First-principles data

DFT-r2SCAN run on orthorhombic Nd₇VO₄Se₈ in #55 finished: local magnetic moment on V excluding 4f moments = 1.48 μB
r2SCAN+rVV10 run on triclinic C₃H₄LiN₇O in #2 finished: Pugh's ratio B/G = 3.03, longitudinal acoustic velocity = 5.22 km/s, transverse sound velocity = 2.50 km/s, Debye sound velocity v_D = 2.81 km/s, Debye temperature T_D = 393 K, κ_L,min = 1.3 W/mK
DFT-r2SCAN run on monoclinic Ca₄BiO(PO₄)₃ in #11 finished: pressure coefficient of the band gap dE_g/dP = 6.9 meV/GPa, calculated V(dE_g/dV) = -0.61 eV, calculated V(∂E_g^dir/∂V) = -1.75 eV, bulk modulus under hydrostatic loading = 89.1 GPa
DFT-HSE06 run on CsAlP2Se2S5 in C2 finished: calculated energy gap = 3.0 eV
DFT-r2SCAN run on tetragonal La₅MgAl₄ in #123 finished: V_zz(Mg) = 0.59 ×10²¹ V/m², EFG asymmetry parameter η at the Mg site = 0.00, absolute value of the nuclear quadrupole coupling constant of magnesium = 2.84 MHz, frequency of the uppermost Mg NQR line = 0.852 MHz
DFT-r2SCAN run on Ca2AgF6 in P-1 finished: formation energy relative to the convex hull = 39 meV atom⁻¹, cohesive energy of the solid = 4.61 eV per atom, calculated density = 4.10 g/cm3
DFT-r2SCAN run on beta-AgGaO₂ finished: bulk modulus B_0 = 113 GPa [measured: AgGaO2 (3-layer polytype, R-3m): bulk modulus = 169 GPa (powder, synchrotron XRD to 9.7 GPa)]
r2SCAN+rVV10 run on monoclinic Rb₂U₂PuTe₆ in #12 finished: electron occupation of the 4p subshell per rubidium atom = 6.0, band center ε_4p − E_VBM of occupied Rb states = -11.77 eV, electron occupation of the 6d subshell per uranium atom = 2.2, electron occupation of the 5f subshell per uranium atom = 3.0, band center ε_5f − E_VBM of occupied U states = -0.56 eV, electron occupation of the 6d subshell per plutonium atom = 2.1
DFT-r2SCAN run on arsenopyrite-type RhP₂ finished: Pugh's ratio B/G = 1.52, longitudinal acoustic velocity = 7.50 km/s, transverse sound velocity = 4.44 km/s, Debye sound velocity v_D = 4.92 km/s, Debye temperature T_D = 592 K, κ_L,min = 1.5 W/mK
r2SCAN+U+rVV10 run on monoclinic FePtCl₆ in #15 finished: electron effective mass m* (in-plane) = 7.0 m_e, electron effective mass m_n* (density of states) = 9.4 m_e, conduction band effective density of states N_c at 300 K = 7.2e+20 cm^-3, gap to the next-higher conduction band in the same spin channel = 0.00 eV, effective mass of holes = 45 m_e, hole mass m_h along the layers = 31 m_e
DFT-HSE06 run on monoclinic HAsTeO₅ in #14 finished: calculated energy gap = 4.9 eV
DFT-r2SCAN run on hexagonal CaLaNi₆Pt₂B₂ in #191 finished: closest Ni–B contact distance = 2.03 angstrom, closest Ni–Pt contact distance = 2.61 angstrom, closest La–Ni contact distance = 2.92 angstrom, closest Ca–Pt contact distance = 2.97 angstrom
r2SCAN+U run on Li2MnCl6 in P21/c finished: formation energy relative to the convex hull = 37 meV atom⁻¹, calculated density = 2.40 g/cm3
DFT-r2SCAN run on TiMoZn6 in P4/mmm finished: E_f = -0.2 eV per atom
DFT-r2SCAN run on orthorhombic V₄WRu₃ in #47, 99Ru Mössbauer spectroscopy finished: average isomer shift relative to Ru metal = 0.08 mm/s
DFT-r2SCAN run on tetragonal La₂Pt₃ZnAl₄ in #115 finished: real part of the dielectric function at 633 nm = -6.5, imaginary dielectric function ε_2(633 nm) = 14
r2SCAN shifted to the HSE06 gap run on triclinic Na₃Pu₄O₁₂ in #2 finished: refractive index at 589 nm in a direction 51° from the b axis = 2.27, refractive index (589 nm, 26° from c) = 2.38, n (λ = 589 nm, E at 21° to a) = 2.43
DFT-r2SCAN run on tetragonal Dy₂MgSi₂ in #127 finished: shear modulus G = 65.3 GPa, Young's modulus of elasticity = 155 GPa, Poisson's ratio = 0.19, calculated density = 6.25 g/cm3, bulk modulus under hydrostatic loading = 83.0 GPa, universal anisotropy index A^U = 0.48
DFT-r2SCAN run on Mg3Ni9GeC2 in P-3m1 finished: spectral width of the indefinite-permittivity range = 0.00 eV, average interband contribution to Im(ε) in the 800–2500 nm range = 45
DFT-r2SCAN run on La4Pd12Zn in Im-3m finished: electron occupation of the 5d subshell per lanthanum atom = 2.1, band center ε_5d − E_F of occupied La states = -3.16 eV, electron occupation of the 4f subshell per lanthanum atom = 0.2, band center ε_4f − E_F of occupied La states = -2.73 eV, electron occupation of the 4d subshell per palladium atom = 9.3, band center ε_4d − E_F of occupied Pd states = -3.08 eV
DFT-r2SCAN run on L21 SmAu₂In finished: Fermi-level DOS including spin-orbit effects = 0.38 per eV per atom
DFT-r2SCAN run on monoclinic Sc₆Sb₂Te₃Se in #12 (remark: metallic, and in good metals electrons carry most of the heat) finished: Pugh's ratio B/G = 1.72, longitudinal acoustic velocity = 4.73 km/s, transverse sound velocity = 2.71 km/s, Debye sound velocity v_D = 3.01 km/s, Debye temperature T_D = 307 K, κ_L,min = 0.67 W/mK
r2SCAN+rVV10 run on monoclinic TlLaP₂S₆ in #14 finished: closest P–S contact distance = 2.00 angstrom, closest La–S contact distance = 3.00 angstrom, closest Tl–S contact distance = 3.21 angstrom
DFT-r2SCAN run on orthorhombic La₅Sn₂Ge₂ in #64 finished: worst-axis ρ_0λ = 238 ×10⁻¹⁶ Ω m², degree of spin polarization of the current = -10 %